## orthorhombic ordered Ba1.5Ca1.5Hg2 in Amm2
MACE-MPA-0 (machine-learned potential) results
volume: 37.0 Å³ per atom

## NiFeB2, thin (010)-oriented layer, thickness t ≈ 7 Å (ordered-cell indices), Co substitution at the outermost Fe sites
r2SCAN results
remark: doubtful
workfunction: 4.87 eV

## orthorhombic ordered W0.5Mo0.5Te2 in Pmn2_1, freestanding sheet, 2L
r2SCAN+rVV10 results
D(E) averaged from about 0.2 eV below to about 0.2 eV above E_F: 0.160 states/eV per atom

## wurtzite indium monophosphide, (10-10) surface plane, d_slab = 14.4 Å
PBE results
ionization potential (IP): 5.13 eV
experiment: InP (F-43m): ionisation energy = 5.7 eV (sum of gap and electron affinity)

## monoclinic Al2In2N3As in Pm, tellurium replacing arsenic, 1/4 substitution
PBEsol results
calculated energy of the lowest unoccupied state relative to the highest occupied state: 0.000 eV

## GaP (gallium monophosphide)
PBEsol results
a: 5.439 angstrom
density ρ: 4.158 g/cm³
average nearest-neighbor distance: 2.355 angstrom
shortest nearest-neighbor distance: 2.355 angstrom
experiment: a = 5.47 Å (zincblende, 298 K), density = 4.13 g/cm³ (zincblende, 300 K)

## trigonal GaInCu2O4 in P-3m1, neutral vacancy on the indium sublattice, 32-atom supercell, referenced to the pure elements
PBEsol results
defect formation energy: 5.59 eV

## monoclinic ordered Ge0.25Si0.75O2 in C2, boron replacing silicon (site 1 of 2), 1/6 substitution
r2SCAN results
net spin magnetization integrated over the cell: 1 μ_B
largest atomic spin magnetic moment: 0.249 μ_B

## NiAs-type VP in P63/mmc
PBEsol results
volume: 13.0 Å³ per atom
experiment: volume = 13.62 Å³/atom (diffraction)

## tetragonal Cu2LiNaSe2 in P4mm
PBE results
B_0: 30 GPa

## CuAlO2 in Pna21, (100) surface, 7.8 Å film
PBEsol+U results
ionization potential (IP): 5.69 eV

## tetragonal ordered PbS0.5Se0.5 in P4/nmm, (100) surface plane, d_slab = 4.3 Å
r2SCAN results
electron affinity χ: 3.07 eV

## cubic TiSiO4 (titanium orthosilicate) in F-43m, neutral vacancy on the titanium sublattice, 24-atom simulation cell
r2SCAN results
net spin magnetization integrated over the cell: 4 μ_B
largest atomic spin magnetic moment: 0.716 μ_B

## rhombohedral PbGe4C5 in R3m
GFN1-xTB (tight binding) results
volume: 13.3 Å³ per atom

## t-zirconium oxide, (100) surface plane, d_slab = 9.0 Å
PBE results
electron affinity χ: 2.08 eV
experiment: ZrO2 (phase not stated): electron affinity = 2.4 eV

## orthorhombic FeSb2 (iron diantimonide) in Pnnm, (001) surface plane, d_slab = 4.7 Å
PW91 results
remark: doubtful: it includes the strain energy of another functional's geometry
specific surface energy: 0.99 J/m2

## rhombohedral Re3MoS4Te4 in R3m, neutral interstitial rhenium, 48-atom simulation cell
r2SCAN results
maximum host-atom displacement: 1.361 angstrom

## HfTiSiGe in Pm
SCAN results
D(E) averaged from about 0.4 eV below to about 0.4 eV above E_F: 0.323 states/eV per atom

## monoclinic LiH2N in C2, oxygen replacing nitrogen, 1/8 substitution
r2SCAN results
net spin magnetization integrated over the cell: 0.958 μ_B
largest atomic spin magnetic moment: 0.084 μ_B

## SnGe in Pmma, (001) surface, 12.3 Å film, hydrogen-capped
PBE results
remark: doubtful
D(E) averaged from about 0.2 eV below to about 0.2 eV above E_F: 0.041 states/eV per atom

## Cu in Fm-3m, (001) surface, 8.9 Å film
PBEsol results
average nearest-neighbor distance: 2.500 angstrom
film thickness (nucleus to nucleus): 7.077 angstrom
shortest nearest-neighbor distance: 2.493 angstrom

## orthorhombic Hf5CN4 in Immm
PBEsol results
enthalpy of formation: -1.82 eV atom⁻¹

## tetragonal SnMg2SiN4 in I-4
PBE0@PBE results
calculated largest E_g near the Fermi energy: 3.888 eV
calculated energy of the lowest unoccupied state relative to the highest occupied state: 3.888 eV

## monoclinic Mo3NbS4Se4 in Pm, antimony replacing selenium (site 1 of 4), with 25% antimony
rev-vdW-DF2 results
D(E) averaged from about 0.4 eV below to about 0.4 eV above E_F: 0.274 states/eV per atom

## tetragonal Al5CuMo2 in P4/mmm, neutral boron interstitial defect, 32-atom supercell, referenced to the pure elements
PBEsol results
defect formation energy: 0.76 eV

## trigonal SnPb2Se3 in P-3m1
LDA results
remark: doubtful: it includes the strain energy of another functional's geometry
enthalpy of formation: -0.46 eV atom⁻¹

## CrB-type calcium monosilicide, (100) surface plane, d_slab = 13.5 Å
rVV10 results
remark: doubtful: it includes the strain energy of another functional's geometry
specific surface energy: 1.13 J/m2

## trigonal Cd2MgSeTe2 in P3m1, (11-20) surface plane, d_slab = 9.1 Å
LDA results
electron affinity χ: 4.22 eV

## tetragonal IrO2 (iridium(IV) oxide) in P4_2/mnm, (100) surface plane, d_slab = 11.2 Å
PBEsol results
workfunction: 6.08 eV

## tetragonal NiPdRuSi6 in I4mm
PBE results
a: 3.931 angstrom
lattice constant c: 17.37 angstrom
density ρ: 5.378 g/cm³
average nearest-neighbor distance: 2.406 angstrom
shortest nearest-neighbor distance: 2.346 angstrom

## ZrMoTe8 in P422, (100) surface, 6.6 Å film
revPBE results
D(E) averaged from about 0.2 eV below to about 0.2 eV above E_F: 0.625 states/eV per atom

## orthorhombic Ni8CoFe3 in Pmmm
vdW-DF-cx results
D(E) averaged from about 0.4 eV below to about 0.4 eV above E_F: 0.825 states/eV per atom
electron spin polarization in an energy window around E_F: -52.10 %
largest atomic spin magnetic moment: 2.836 μ_B